monoclinic Nb10C7 (C2/m, No. 12) was studied in r2SCAN, where its V/N equals 13.0 Å³/atom.
orthorhombic Pr2Cu2Sn3 (Cmcm, No. 63) was studied in r2SCAN, where its V/N equals 23.6 Å³/atom.
Al2Te2Se (Cc) (temperature: 600, bands: hse06, carriers: electrons, doping: 19) was studied in r²SCAN's bands fitted to HSE06's (with spin-orbit coupling), where its input bandgap (HSE06+SOC) equals 2.69 eV.
The (110) surface of cubic Cs2GeF6 (Fm-3m, No. 225) was studied in r2SCAN, where its surface energy σ equals 0.17 J/m2.
Within r2SCAN, the (20-21) surface of hexagonal Nb3AlC2 (P63/mmc, No. 194) is found to have a surface energy σ of 2.31 J/m2.
The (100) surface of tetragonal MnNi2In4 (P4/mmm, No. 123) was studied in r2SCAN, where its surface energy σ equals 1.02 J/m2.
Y3Zr2N4 (C2/m) was studied in r2SCAN, where its V/N equals 15.3 Å³/atom.
Within r2SCAN, orthorhombic SrNbO3 (Pnma, No. 62) is found to have an rms Fermi velocity of 6.67 10⁵ m/s.
The (10-10) surface of La3ZrSb5 (P63/mcm) was studied in r²SCAN+rVV10, where its work function equals 3.42 eV.
Ni2SiO4 spinel (temperature: 300, mass of: Si, mass: 72.6) was studied in Boltzmann equation in the hybrid HSE06, with Si's mass set to 72.6 (remark: without scattering by spins), where its κ_L along b at 300 K (BTE, HSE06, one element's mass modified) equals 27.52 W/m-K and its HSE06 phonon thermal conductivity in the c direction at 300 K from the Boltzmann transport equation with the mass of one atomic species changed equals 27.52 W/m-K.
cubic La3Ga5O12 (Ia-3d, No. 230) was studied in HSE06+D3, where its calculated lowest direct bandgap equals 4.92 eV, its calculated SOC-corrected band gap equals 4.91 eV, its volumetric mass density equals 6.43 g/cc and its energy relative to the most stable decomposition products equals 9 meV/atom.
tetragonal MgTe3O8 (P42/m, No. 84) was studied in DD-r²SCANH with spin-orbit coupling, where its calculated bandgap energy equals 4.37 eV.
orthorhombic RbSbTeO6 (Imma, No. 74) was studied in r2SCAN, where its ΔE_f equals -1.52 eV per atom.
tetragonal CrTiNbO6 (P42nm, No. 102) was studied in r²SCAN+U, where its calculated bandgap energy equals 2.10 eV.
orthorhombic PaSc2Fe (Pnma, No. 62) was studied in r²SCAN, for the best-conducting or the mean polarisation (remark: above a zero of ε1 at 0.40 eV that is too damped to count), where its lowest plasmon excitation energy (polarization-averaged or polarized along the best-conducting direction) equals 15.43 eV.
orthorhombic La2Te (Pnma, No. 62) (wavelength: 633, thickness: 10) was studied in PBEsol, where its minimum plasma frequency over polarization directions equals 0.98 eV, its ω_p,mid/ω_p,max (principal values) equals 0.74, its R(633 nm) equals 60 %, its localized surface plasmon resonance quality factor −ε_1/ε_2 at 633 nm equals 0.75, its perceptual lightness L* equals 73 and its redness (a*) equals 10.
Within a learned potential, trigonal Hf3NbAl2C2 (P3m1, No. 156) (pair: Hf Nb) is found to have a minimum MLIP antisite pair formation energy (cells relaxed with the MLIP, not with DFT) of -0.20 eV and an E(lowest other ordering) − E(crystal) from an ML potential (ML-relaxed cells without DFT relaxation, smallest cells only unless clearly negative in another) of -13 meV/atom.
Within HSE06, on the structure from r²SCAN+rVV10, of the electrons alone, at long wavelengths, monoclinic Sr2NbN3 (C2/c, No. 15) is found to have a n (HSE06) of 2.302 and a birefringence at the HSE06 level of 0.065.
monoclinic CuTi2O5 (C2/c, No. 15) was studied in r2SCAN, where its incompressibility equals 171 GPa.
Within r2SCAN, Hf3ZrO8 (I-42m) is found to have an ion-clamped dielectric constant of 4.81, a min ω_opt(Γ) of 55 cm^-1, a highest optical phonon frequency for q → 0 including the nonanalytic term of 730 cm^-1 and an average frequency of the IR-active modes of 74 cm^-1.
Within r2SCAN, hexagonal YMn6Ge6 (P6/mmm, No. 191) is found to have a ΔE_f of -0.28 eV per atom.
Within r²SCAN+U, orthorhombic NiTeO3 (Pnma, No. 62) is found to have a MFP above which phonons contribute half of κ_L at 300 K from the Boltzmann transport equation with r²SCAN+U of 27.8 nm and a r2SCAN+U BTE 4ph share of heat-carrying phonon scattering at T = 300 K of 4.7 %.
alpha-ZnMoO4 was studied in HSE06, where its calculated lowest direct bandgap equals 5.37 eV, its volumetric mass density equals 4.26 g/cc and its energy relative to the most stable decomposition products equals -23 meV/atom. As measured, it has an optical gap of 3.96 eV (roughly, as the cut-off of a 2 mm thickness, at an unstated temperature, by optical transmission, on a single crystal) and a density of 4.34 g/cm³.
Within r²SCAN+rVV10, tetragonal Ga4GeSb2Te (I-42m, No. 121) is found to have a ΔE_f of -0.21 eV per atom.